With r2SCAN, we obtain for KPtO6I [P312] ((11-20) plane strained biaxially by -0.75%) a unit-cell parameter a of 5.161 Å, a c of 5.973 Å, a D_calc of 5.474 g cm⁻³, an average distance from each atom to its closest neighbor of 2.009 Å, a shortest I–neighbor distance in the first coordination shell of 1.909 Å and a distance from iodine to the furthest atom in its first coordination sphere of 1.911 Å.

In the lab, unstrained MnPd (Pm-3m) shows a volume of 15.63 Å³/atom (diffraction). Calculations on B2 MnPd [Pm-3m] ((110) plane strained biaxially by +2%) with PET-OMat-S (machine-learned potential) (remark: not the ground state) yield a mean atomic volume of 16 Å³/atom.

With r2SCAN, we obtain for Cd9Li [P4/mmm] a density of electronic states g(E) within roughly 0.2 eV on either side of the Fermi level of 0.323 states/eV per atom.

With CHGNet 0.3.0 (machine-learned potential), we obtain for Zn2Cd4SeTe5 [P3m1] ((0001) plane strained biaxially by +1.5%) a strain energy of 1.035 meV atom⁻¹ and a mean in-plane normal stress in the tension-positive convention of 0.339 GPa.

With mBEEF, we obtain for In2SnS [I-42d] (+2.25% uniaxial strain along [110], other dimensions held) a strain energy of 3.376 meV atom⁻¹ and a uniaxial stress (tension positive) of 1.440 GPa.

Calculations on BaMg2Au2 [I4/mmm] with HSE06 yield an elastic stiffness constant C33 of 66.80 GPa, an elastic stiffness constant C44 of 20.68 GPa, a ν_VRH of 0.314, a polycrystalline P-wave velocity of 3.066 km s⁻¹, a polycrystalline transverse sound velocity of 1.597 km s⁻¹ and an elastic-constant Debye temperature TD of 180.4 K.

Calculations on PbSiTe3 [P-31m] with r2SCAN+rVV10 yield a D_calc of 6.350 g cm⁻³, an average distance from each atom to its closest neighbor of 2.615 Å, a unit-cell parameter a of 7.248 Å, a c of 7.105 Å and a mean separation ⟨d⟩ between lead and its 6 closest neighbors of 3.175 Å.

With r2SCAN+rVV10, we obtain for Cd4BeSe2Te3 [Imm2] a mean atomic volume of 29 Å³/atom.

With PBEsol, we obtain for TiW2 [Cmme] a mean atomic volume of 16 Å³/atom.

Calculations on YAuSi [P-62m] with PBEsol yield a density of electronic states g(E) within roughly 0.2 eV on either side of the Fermi level of 0.189 states/eV per atom, a Hill shear modulus of 58.42 GPa, a Hill-averaged Young's modulus of 149.9 GPa, an elastic stiffness constant C11 of 179.9 GPa, an elastic stiffness constant C12 of 75.98 GPa and an elastic stiffness constant C13 of 85.56 GPa.

With LDA, we obtain for Ba3As2 [P-3m1] a formation enthalpy of -1.1 eV per atom.

With BLYP, we obtain for B3N2P [Imm2] (remark: without LO-TO splitting) a highest phonon wavenumber at q = 0 (without LO–TO splitting) of 982 cm-1.

Calculations on Sr2LaAgF8 [I4/mmm] with PBEsol yield a mean atomic volume of 16 Å³/atom.

Calculations on TiV2Si6 [C222] (on the lattice of TiNb2Si6) with r2SCAN yield a total EPC strength λ of 0.273 and a 300 K electron mean free path of 9.347 nm.

With PBEsol, we obtain for BaMgAgGe2 [I-4m2] (remark: without LO-TO splitting) a highest phonon wavenumber at q = 0 (without LO–TO splitting) of 250 cm-1.

With r2SCAN, we obtain for half-Heusler TaRuSb (+3.6% axial strain in the [001] direction) a mean atomic volume of 20 Å³/atom.